First-principles data

1. Zr3TeO8 (space group Pca21): DFT-r2SCAN net magnetic moment 0.00 μB/atom
2. Zn14AuHf13O42 (space group P1), compare: mixture: RPBE volume in RPBE 12.41 Å³ per atom, formation energy in RPBE -2.258 eV per atom, largest moment on an atom in RPBE 0.32 μB
3. TbIrP(112) surface (space group I41md): DFT-r2SCAN surface energy 1.31 J/m2
4. AlZr2SiTe2 (space group P-4m2): DFT-r2SCAN density 5.87 g/cm³, energy above competing phases 95 meV/atom, cohesive energy 4.82 eV/atom, states at Fermi level 0.26 per eV per atom
5. PdInSe2 (space group R-3m): DFT-r2SCAN density 7.54 g/cm³, energy above competing phases 153 meV/atom, cohesive energy 3.31 eV/atom, states at Fermi level 0.52 per eV per atom
6. HfMnB4 (space group Cmmm): DFT-r2SCAN net magnetic moment 0.00 μB/atom
7. Gd8RhTa7O32 (space group P1): DFT-r2SCAN bulk modulus 134 GPa
8. monoclinic Bi2O3: DFT-HSE06 calculated band gap 3.56 eV; vs measured: band gap 2.8 eV (α, monoclinic)
9. SrCa(SO4)2(1-11) surface (space group P-1): DFT-r2SCAN surface energy 0.35 J/m2
10. KGaSi2Te6 (space group I4/mcm): PBEsol, with faces that a learned potential relaxed and DFT didn't formation energy of a 5 nm particle, from slabs that a learned potential relaxed and DFT didn't -0.196 eV per atom
11. MnPd3Te8 (space group C2/m): r2SCAN+rVV10 formation energy -0.35 eV/atom
12. Zr21S8 (space group I4/m), (410) surface: DFT-r2SCAN (remark: perhaps lowered by a distortion) surface energy 1.67 J/m2
13. Co2SeS3 (space group Pm): DFT-r2SCAN formation energy -0.41 eV/atom
14. MoSe2 (space group R3m), carriers: electrons: PBEsol, with HSE06's band energies size of the Seebeck coefficient with 10¹⁸ electrons per cm³, by that model 440 μV/K, electrons' density-of-states mass on HSE06's bands 1.15 mₑ
15. PbCd3Si2O9 (space group P21/c): DFT-HSE06 calculated band gap 2.17 eV
16. TmRh2Ge2 (space group I4/mmm): DFT-r2SCAN shear modulus 68 GPa, Young's modulus 178 GPa
17. NaAlB4 (space group P6/mmm): DFT-r2SCAN net magnetic moment 0.00 μB/atom
18. Sr2LaAlO5 (space group Ima2): DFT-HSE06 formation energy -3.13 eV/atom
19. Sc2Ti3C4 (space group C2/m), interstitial H: DFT-r2SCAN binding energy of one added H atom 1.45 eV, volume that one added H atom takes up -1.1 Å³, change of the cell's net moment with one H atom added -0.80 μB
20. Sr3BN3(110) surface (space group P4/mmm): the study of adsorption in HSE06+D4 (starting from r2SCAN+rVV10's structures) adsorption energy of O by HSE06+D4 0.25 eV, adsorption energy of S by HSE06+D4 -2.01 eV, adsorption energy of O less that of S by HSE06+D4 2.27 eV
21. DyY3S6 (space group P21/m): r2SCAN+rVV10 formation energy -2.42 eV/atom
22. Ba4SnO6 (space group R-3c), (01-11) surface: DFT-r2SCAN surface energy 0.83 J/m2
23. Na3HI2 (space group C2/c): r2SCAN+rVV10 net magnetic moment 0.00 μB/atom
24. SmRuGe (space group I4/mmm): DFT-r2SCAN volume 20.7 Å³/atom; vs measured: SmRuGe (Pnma): volume 19.11 Å³/atom (diffraction)